{"compound": "NiHf3Ge2", "space_group": "Pnma", "method": "r2SCAN", "cell parameter a [angstrom]": 10.63, "lattice parameter b [angstrom]": 3.860, "c [angstrom]": 10.31, "density [g/cm3]": 11.60, "mean nearest-neighbour distance [angstrom]": 2.512, "shortest interatomic distance d_min [angstrom]": 2.354}
{"compound": "ZnCdSSe", "space_group": "R3m", "method": "HSE06", "theoretical largest Eg near the Fermi energy [eV]": 1.554, "theoretical HOMO-LUMO gap [eV]": 1.554, "experiment": "Cd0.5Zn0.5S0.5Se0.5 (wurtzite, P63mc): band gap 2.45 eV (film, 300 K, optical transmission)"}
{"compound": "Ru2MgGe2", "space_group": "I4/mmm", "system": "(100) facet, t_film = 6.3 Å", "method": "PBEsol", "vacuum work function [eV]": 4.51}
{"compound": "Sn5PbTe6", "space_group": "C2/m", "method": "PET-OMat-S (machine-learned potential)", "remark": "without LO-TO splitting", "ω_max(Γ) [cm⁻¹]": 113}
{"compound": "SnGe5Si8", "space_group": "R3m", "system": "neutral H interstitial, 42-atom cell, from the pure elements", "method": "PBEsol", "ΔEf [eV]": 1.05}
{"compound": "MoV4", "space_group": "R-3m", "system": "(0001) facet, t_film = 17.4 Å", "method": "r2SCAN", "surface energy per unit area [J/m2]": 3.25}
{"compound": "K2CaSn2S4", "space_group": "C2/m", "method": "HSE06", "theoretical VBM–CBM gap [eV]": 1.68}
{"compound": "NiLaBN", "space_group": "P4/nmm", "system": "(100) facet, t_film = 7.4 Å", "method": "WC", "vacuum work function [eV]": 2.65}
{"compound": "FrAsTeO6", "space_group": "P312", "method": "r2SCAN", "cell parameter a [angstrom]": 5.030, "c [angstrom]": 7.060}
{"compound": "MnSrF6", "space_group": "R-3m", "system": "(11-20) facet, t_film = 7.1 Å", "method": "r2SCAN+rVV10", "VBM depth below vacuum [eV]": 9.16}
{"compound": "MgCaF4", "system": "(001)-oriented film, approximately 8 Å thick, indexed in the unit cell of the ordered structure", "method": "LDA", "theoretical Eg (direct) [eV]": 6.012}
{"compound": "Mo13W2", "space_group": "P-1", "system": "(110) facet, t_film = 8.4 Å", "method": "MACE-MPA-0 (machine-learned potential)", "remark": "doubtful: a label or description may not fit the structure that was computed", "surface energy per unit area [J/m2]": 3.21}
{"compound": "Be2ZnSe3", "space_group": "Cc", "method": "HSEsol", "theoretical Eg (direct) [eV]": 3.721}
{"compound": "IrNdSi3", "space_group": "I4mm", "method": "HSE06", "magnetization M [Bohr magnetons per atom]": 0.60}
{"compound": "Mg2PbMnO6", "space_group": "R3", "system": "neutral O vacancy (site 2 of 2), 40-atom cell", "method": "r2SCAN", "average nearest-neighbor outward relaxation at the defect site [angstrom]": -0.015, "largest displacement magnitude among host-lattice atoms [angstrom]": 0.546}
{"compound": "AlFeCrHf", "space_group": "F-43m", "method": "mBEEF", "remark": "doubtful", "magnetization M [Bohr magnetons per atom]": 0.75}
{"compound": "Ag5ZnSb", "space_group": "P4/mmm", "method": "optB86b-vdW", "density of states within about 0.4 eV of the Fermi energy [states/eV per atom]": 0.349}
{"compound": "NbW", "space_group": "P4/nmm", "system": "neutral Nb-on-W antisite, 32-atom cell", "method": "PBEsol", "density of states within about 0.4 eV of the Fermi energy [states/eV per atom]": 0.681}
{"compound": "CaPtAuAl2", "space_group": "P4/nmm", "system": "(100) surface, 8.6 Å film", "method": "HISS+SOC", "remark": "doubtful", "density of states within about 0.2 eV of the Fermi energy [states/eV per atom]": 0.439}
{"compound": "YSi3", "space_group": "I4/mmm", "system": "Cd-for-Y substitution (site 2 of 2), site fraction 1/8", "method": "v2-sregTM", "remark": "doubtful", "density of states within about 0.4 eV of the Fermi energy [states/eV per atom]": 0.366}
{"compound": "PdY2Ge", "space_group": "Amm2", "system": "(110) facet, t_film = 11.5 Å", "method": "rMS-RPBEl", "remark": "doubtful: it includes the strain energy of another functional's geometry", "surface energy per unit area [J/m2]": 1.03}
{"compound": "Ta2Sn3SSe9", "space_group": "P3m1", "system": "neutral Ta vacancy (site 1 of 2), 45-atom cell, from the pure elements", "method": "r2SCAN+D3(BJ)", "ΔEf [eV]": 3.32}
{"compound": "BiRh2MgO6", "space_group": "R3", "system": "neutral missing O atom (3-fold site), cell size N_atoms = 40", "method": "HSE06", "remark": "doubtful: the average over energy may be far from the value at the Fermi level itself, and can even change the other way", "density of states within about 0.4 eV of the Fermi energy [states/eV per atom]": 0.206}
{"compound": "La3In2Ga2", "space_group": "C2/m", "system": "(010) surface, 6.2 Å film", "method": "PET-OMat-S (machine-learned potential)", "surface energy per unit area [J/m2]": 0.80}